Calculated properties

compound  space group  case  method  remark  result  experiment
PtVSSe$_3$  P3m1  -  PBE+D3(BJ)  -  formation energy -0.53 eV atom⁻¹  -
AuRbSe  Cmcm  +1.6% biaxial strain parallel to (100)  DFT-PBEsol  -  average volume per atom 33.0 Å³ per atom  unstrained AuRbSe (Cmcm): volume = 31.76 Å³/atom (diffraction)
anti-CdI2-type dititanium oxide  P-3m1  -  DFT-PBEsol  -  cell length a 2.954 angstrom; lattice constant c 4.728 angstrom; calculated density 5.194 g/cc; average nearest-neighbor distance 2.111 angstrom; minimum first-shell distance around O 2.111 angstrom; d$_{max}$ from O to its first coordination shell 2.111 angstrom  a = 2.96 Å (anti-CdI2 type, 298 K), density = 5 g/cm³ (hexagonal, X-ray density)
zirconium dioxide (ZrO$_2$)  P4$_2$/nmc  uniaxial [001] strain of +1%, laterally clamped  PW91  -  effective mass of electrons 0.78 m0  -
Zn$_2$Cd$_2$S$_3$Se  P3m1  -  PET-OMAD-S (machine-learned potential)  without LO-TO splitting  highest Γ-point phonon frequency 326 1/cm  -
Cd$_2$SeTe  P3m1  -  PBE0@PBE  -  computed E$_g$ (direct) 1.662 eV  -
B2 GaNi  -  with the lattice vectors of NiAl  DFT (r2SCAN)  doubtful  C11 218.7 GPa; C44 98.49 GPa; Poisson's ratio from the Hill-averaged bulk and shear moduli 0.371  -
Li2ZnGe  F-43m  -  WC  doubtful  N(E) within ~0.2 eV of E$_F$ 0.040 states/eV per atom  -
ZrCoBi  F-43m  -1.5% uniaxial strain along [001]  MACE-MPA-0 (machine-learned potential)  -  E$_{strained}$ − E$_{unstrained}$ 3.175 meV per atom; applied uniaxial stress (σ > 0 for tension) -3.442 GPa  -
LiKTe  P4/nmm  -2% biaxial strain parallel to (001)  DFT-PBEsol  -  lowest ω$_{opt}$(Γ) (< 0 if imaginary) 66.84 1/cm  -
potassium hexabromoselenate (K$_2$SeBr$_6$)  Fm-3m  uniaxial strain ε = -2% along [110]  DFT (LDA)  -  calculated density 4.147 g/cc; average nearest-neighbor distance 2.755 angstrom; minimum first-shell distance around Se 2.540 angstrom; d$_{max}$ from Se to its first coordination shell 2.548 angstrom; mean lateral strain ε$_{lat}$ 0.589 %  -
PtCoSi$_2$  Pmn2$_1$  -  SevenNet-l3i5 (machine-learned potential)  -  bulk modulus B$_0$ 166 GPa  -
Cu3Au-type Ag$_3$Au  -  -  DFT-PBE  doubtful  mean magnitude of the group velocity on the Fermi surface 10.64 10⁵ m/s  -
Al$_3$In$_2$Sc$_3$N$_8$  Cm  -  DFT-PBE  -  formation energy -0.96 eV atom⁻¹  -
Zn$_3$CdS$_4$  Pm  -  DFT-PBEsol  -  average volume per atom 20.5 Å³ per atom  -
W$_3$TaS$_8$  P-6m2  -  PBE+D3(BJ)  -  average volume per atom 17.7 Å³ per atom  -
TiHf$_3$O$_8$  P-4m2  -  DFT-PBE  -  average volume per atom 11.1 Å³ per atom  -
V$_2$HgS$_4$  Fd-3m  -  DFT-PBEsol  -  formation energy -0.68 eV atom⁻¹  -
Pb$_2$TeSe$_5$  C2/c  -  DFT-PBEsol  -  mean first-shell distance ⟨R⟩ for the Se site 2.634 angstrom  -
ZnCdMg$_6$Se$_8$  Cmmm  +1% biaxial strain parallel to (100)  HSE06@PBE  -  computed E$_g$ (direct) 1.006 eV  -
RuZrC  P-62m  -  DFT-PBE  -  N(E) within ~0.2 eV of E$_F$ 0.502 states/eV per atom  -
In2GaAlS6  R3  -  r²SCAN+rVV10  -  computed E$_g$ (direct) 1.441 eV  -
Sn$_2$SeTe  R-3m  with the lattice vectors of Pb$_2$SeTe  DFT-PBE  -  average nearest-neighbor distance 3.157 angstrom; average of the 6 shortest interatomic distances from the Sn site 3.191 angstrom  -
Mg2Cd2Se3Te  Pmm2  -  DFT-PBE  -  formation energy -0.86 eV atom⁻¹  -
MoWS4  -  sheet  PW91  doubtful  orientationally averaged effective hole mass (harmonic average) 0.493 m0  -
Zr$_2$HfN$_3$  Cm  uniaxial strain ε = +2.4% along [001]  DFT (r2SCAN)  -  N(E) within ~0.4 eV of E$_F$ 0.251 states/eV per atom; E$_{strained}$ − E$_{unstrained}$ 6.694 meV per atom; applied uniaxial stress (σ > 0 for tension) 7.393 GPa  -
Mo$_3$HfN$_4$  P2/m  -  MACE-MPA-0 (machine-learned potential)  -  average volume per atom 10.6 Å³ per atom  -
SnGe$_2$Si$_3$N$_8$  C2  -  SevenNet-l3i5 (machine-learned potential)  -  bulk modulus B$_0$ 204 GPa  -
Cd2Zn3Se4Te  Imm2  +3% biaxial strain in the (001) plane  DFT-PBE  -  d$_{max}$ from Cd to its first coordination shell 2.825 angstrom; ε$_⊥$ (normal to the (001) plane) -3.723 %  -
PbMgSSe  R3m  -  DFT-PBEsol  -  calculated density 6.219 g/cc; average nearest-neighbor distance 2.759 angstrom; cell length a 3.982 angstrom; lattice constant c 19.98 angstrom; average of the 3 shortest interatomic distances from the Mg site 2.644 angstrom  -
SnHfSr$_2$O$_6$  P4/mmm  -  DFT (r2SCAN)  -  orientationally averaged effective hole mass (harmonic average) 1.408 m0  -
Cs$_6$O$_2$BrI  P4/mmm  -  DFT (r2SCAN)  doubtful: it includes the strain energy of another functional's geometry  formation energy -1.46 eV atom⁻¹  -